Computed values

| crystal | symmetry | case | functional | remark | result | experimental value |
|---|---|---|---|---|---|---|
| Ge4Ni7Pd | P-3m1 | - | DFT (PBEsol) | - | N(E) within ~0.4 eV of EF 0.540 states/eV per atom | - |
| CuFeGa8Rh6 | I4/mmm | - | PBEsol+DMFT | - | largest screened d-shell local moment in the paramagnetic phase 1.224 μB; highest instantaneous on-site magnetic moment of the d electrons 1.968 μB; quasiparticle mass renormalization 1.940 | - |
| CoMo2 | I4/mcm | uniaxial strain ∥ [110]: -2.25% | HSEsol | - | computed band-gap energy 0.00 eV | - |
| ordered In0.5Al0.5As | P3m1 | at the lattice parameters of GaAlAs2 | evGW0@PBEsol | - | computed Eg^dir 1.477 eV | - |
| F6NbSr | Fm-3m | - | r2SCAN meta-GGA | - | average volume per atom 21.2 Å^3/atom | - |
| HgLi2S2SnTe2 | C2 | - | OFR2 | - | CBM effective mass 0.25 mₑ | - |
| CoPd3Sn4 | P-3m1 | at the lattice parameters of CoCu3Sn4 | BLYP | - | N(E) within ~0.2 eV of EF 0.454 states/eV per atom | - |
| CdMg2S4Zn | Cm | under an applied pressure of 1.5 GPa | HSE06 hybrid DFT | - | computed band-gap energy 3.33 eV | - |
| NaAg2LaP2 | P-3m1 | - | PET-OMAD-S (machine-learned potential) | without LO-TO splitting | highest phonon wavenumber at q = 0 (without LO–TO splitting) 262 cm⁻¹ | - |
| AlCr2Mn3 | P4/mmm | - | PET-OMat-S (machine-learned potential) | - | second-order elastic constant C44 104.3 GPa; Voigt-Reuss-Hill Poisson ratio ν_VRH 0.235; aggregate compressional wave velocity VP 6.795 km/s; transverse elastic wave velocity in the polycrystal 4.001 km/s; Debye temperature from elastic constants 585.5 K | - |
| Pt3V | P63/mmc | alternating spin-up and spin-down (0001) planes | r2SCAN meta-GGA | - | average volume per atom 14.7 Å^3/atom | Pt3V (Pm-3m): volume 14.49 Å³/atom (diffraction) |
| As2Sb2TiZr3 | P-3m1 | P3m1 ordering, 5% unlike pairs | DFT (PBEsol) | - | average volume per atom 20.9 Å^3/atom | - |
| Cu3Ga | Fm-3m | - | RPA@r2SCAN | - | ΔHf -0.11 eV atom⁻¹ | - |
| Al3Ir2Pt | Cmmm | - | MACE-MPA-0 (machine-learned potential) | - | incompressibility 246 GPa | - |
| β-GaS | P63/mmc | under an applied pressure of 1 GPa | HSE06+D3 | - | cell parameter a 3.568 angstrom; cell length c 15.38 angstrom; calculated density 3.987 g cm⁻³; nearest-neighbor distance averaged over all atoms 2.320 angstrom; minimum first-shell distance around S 2.320 angstrom; d_max from S to its first coordination shell 2.320 angstrom | GaS (P63/mmc) at ambient pressure: density 3.86 g/cm³ (298 K); GaS (hexagonal, P63/mmc) at ambient pressure: a = 3.57, c = 15.4 Å |
| Cl5P | P4/nmm | - | r2SCAN+D3(BJ) | - | calculated density 2.201 g cm⁻³; nearest-neighbor distance averaged over all atoms 2.056 angstrom; cell parameter a 7.363 angstrom; cell length c 5.795 angstrom; first-shell ⟨d⟩ at the Cl site 2.069 angstrom | Cl5P (tetragonal, P4/n): density 2.11 g/cm³ (X-ray density, X-ray diffraction) |
| Nb2AlN | P63/mmc | -2.4% biaxial strain in the (10-10) plane | HSE06 hybrid DFT | - | average volume per atom 13.4 Å^3/atom | - |
| IrTl2AsO8 | Cmmm | - | MACE-MPA-0 (machine-learned potential) | - | ΔHf -0.91 eV atom⁻¹ | - |
| Pt2Pu | Fd-3m | - | DFT-LDA | - | magnetization M 1.70 Bohr magnetons per atom | - |
| CrHf3N6Zr2 | P2/m | uniaxial strain ∥ [100]: +1% | DFT (PBEsol) | - | d_max from N to its first coordination shell 2.321 angstrom; avg. transverse strain εT -0.221 % | - |
| C2GaSbSc4 | P-6m2 | - | DFT (PBEsol) | - | lowest zone-center optical phonon frequency (negative if imaginary) 68.95 cm⁻¹ | - |
| CaCdLa | I4mm | - | vdW-DF-cx | - | second-order elastic constant C13 32.19 GPa; second-order elastic constant C33 48.00 GPa; second-order elastic constant C44 29.71 GPa; Voigt-Reuss-Hill Poisson ratio ν_VRH 0.269; aggregate compressional wave velocity VP 3.433 km/s; transverse elastic wave velocity in the polycrystal 1.929 km/s | - |
| BrCa2CrO3 | P4/nmm | - | MGGAC | not the ground state | hole effective mass mh* harmonically averaged over directions 3.520 mₑ; maximum spin magnetic moment on a single atom 2.783 μB | - |
| Al6TiW2 | C222 | under an applied pressure of 6 GPa | PBEsol+SOC | - | N(E) within ~0.2 eV of EF 0.771 states/eV per atom | - |